DFT results

Calculations on Si2CN4 (#41) (uniaxial ε_[100] = +2.4%, ε⊥ = 0) with PET-MAD-S 1.6 (machine-learned potential) yield a ΔE vs. the undeformed cell of 4.082 meV/atom and an applied uniaxial stress (σ > 0 for tension) of 4.198 GPa.
With DFT-PBEsol, we obtain for Co4Al4Si3Ge (#107) a density of electronic states g(E) within roughly 0.4 eV on either side of the Fermi level of 0.524 states/eV per atom, a Hill-averaged shear modulus GH of 78.63 GPa, a VRH-averaged elastic modulus E of 201.5 GPa, a max. Γ phonon freq. (computed cell) of 445.0 1/cm, an E_mix (ref. CoAlGe and CoAlSi, both P4/nmm) of 2.819 meV/atom and an isotropic Poisson ratio (VRH) of 0.281.
With DFT-r2SCAN, we obtain for TaIn2 (#123) a cell volume per atom of 21.5 Å³/atom.
Calculations on C54 titanium digermanide (+2% biaxial strain parallel to (100)) with DFT (LDA) yield a cell volume per atom of 15.7 Å³/atom. In experiments on unstrained TiGe2 (Fddd), the volume is 15.97 Å³/atom (diffraction).
With DFT (LDA), we obtain for GaAl2P3 (#156) ((0001) plane strained biaxially by -3.6%, remaining dimensions unchanged) a calculated lowest direct bandgap of 2.387 eV.
Calculations on IrSF (#156) with rVV10 (remark: without LO-TO splitting) yield a highest optical phonon frequency at Γ of 444 1/cm.
With PET-OMat-S (machine-learned potential), we obtain for CaAu3Si (I4mm) a formation energy from the elements of -0.53 eV/atom.
With DFT-PBEsol, we obtain for Mg2Cd3S5 (#166) (+1% biaxial strain parallel to (10-10)) (remark: doubtful) a static dielectric constant κ of 25.1.
Calculations on MgZnHgO3 (#10) (-2% [001] uniaxial strain) with DFT-PBEsol yield a ΔE vs. the undeformed cell of 1.337 meV/atom and an applied uniaxial stress (σ > 0 for tension) of -1.783 GPa.
Calculations on Hf2CoPdGe2 (P3m1) with MACE-MPA-0 (machine-learned potential) yield a cell volume per atom of 16.6 Å³/atom.
Calculations on Mg3Ti2 (R-3m) with SevenNet-l3i5 (machine-learned potential) yield a cell volume per atom of 20.3 Å³/atom.
With RS-DDH, we obtain for H4SnP2F2 (#12) a calculated lowest direct bandgap of 3.021 eV.
With B1WC, we obtain for In3P2As (#44) a calculated lowest direct bandgap of 1.014 eV.
Calculations on Pt3TeS2Se3 (Cm) (-1% uniaxial strain along [010]) with vdW-DF-cx yield a calculated bandgap of 0.00 eV.
Calculations on iron monoboride (FeB) (#63) ([100]–[001] shear strain: +4.5%) with DFT-r2SCAN yield a minimum optical phonon frequency ω_min at the Γ point (imaginary modes negative) of 228.9 1/cm.
With DFT-PBEsol, we obtain for LaNi2B2 (#15) a K0 of 159 GPa.
With DFT-r2SCAN, we obtain for Ba2Cu3P (#25) an electrical resistivity at 300 K of 35.8 micro-ohm cm.
Calculations on Ti3NbRu4 (#47) with DFT-HSE06 yield a formation energy from the elements of -0.85 eV/atom.
Calculations on MoIr (#123) with DFT-r2SCAN yield a cell volume per atom of 14.7 Å³/atom. When MoIr (Pmma) is measured, the volume is 14.64 Å³/atom (diffraction).
Calculations on InAsS3 (Cmc21) with r²SCAN+D3(BJ) yield an orientationally averaged effective hole mass (harmonic average) of 0.659 m_e.
Calculations on YScAu2Ga2 (#12) with DFT-r2SCAN yield a lattice constant a of 7.680 Å, a lattice constant b of 4.431 Å, a unit-cell parameter c of 6.892 Å, a D_calc of 9.448 g/cc, an average nearest-neighbor distance ⟨dNN⟩ of 2.732 Å and an avg. distance from Y to its 14 NNs of 3.246 Å.
With DFT-HSE06, we obtain for antiperovskite La3InO (Pm-3m) (at 1.5 GPa) a minimum optical phonon frequency ω_min at the Γ point (imaginary modes negative) of 91.38 1/cm.
With DFT-r2SCAN, we obtain for hcp gold (#194) (uniaxial ε_[11-20] = +1%, ε⊥ = 0) (remark: doubtful: the k-mesh, or the interpolation on it, may be too coarse) a ΔE vs. the undeformed cell of 1.266 meV/atom and an applied uniaxial stress (σ > 0 for tension) of 2.218 GPa.
With DFT-HSE06, we obtain for VRu5 (#65) a calculated bandgap of 0.00 eV.
Calculations on zinc-blende AlAs (F-43m) (-1.5% uniaxial strain along [110]) with DFT-r2SCAN yield a ΔE vs. the undeformed cell of 1.945 meV/atom and an applied uniaxial stress (σ > 0 for tension) of -1.830 GPa.
With DFT-PBEsol, we obtain for BaMgAg2Te2F2 (#99) a cell volume per atom of 21.2 Å³/atom.
Calculations on cadmium gallium selenide (CdGa2Se4) (#111) with DFT-PBEsol (remark: without LO-TO splitting) yield a highest optical phonon frequency at Γ of 264 1/cm. As measured, CdGa2Se4 (I-4) has a highest zone-centre phonon of 257 cm⁻¹ (single crystal, room-temperature Raman).
With DFT-r2SCAN, we obtain for Cd2MgZn3O6 (#1) an orientationally averaged effective hole mass (harmonic average) of 0.564 m_e.
Calculations on MgNbRuIr (F-43m) with PET-OMAD-S (machine-learned potential) yield a cell volume per atom of 15.0 Å³/atom.
Calculations on AgAlCl3Br (P1) with SevenNet-0+D3(BJ) (machine-learned potential) (remark: without LO-TO splitting) yield a highest optical phonon frequency at Γ of 469 1/cm.
With CAM-B3LYP, we obtain for ZnCd5O6 (P31m) a calculated bandgap of 4.10 eV. Experimentally, ZnCd5O6 (alloy, Fm-3m) has an optical gap of 2.88 eV (film, optical absorption).
Calculations on NaGaAsH (#156) with DFT-PBEsol yield a K0 of 35 GPa.